[PBEsol] V-Mn-Ga compound VMn2Ga (space group I4/mmm, No. 139) (remark: doubtful): volume = 12 Å³ per atom; vs expt.: VMn2Ga (Fm-3m): volume 14.15 Å³/atom (diffraction)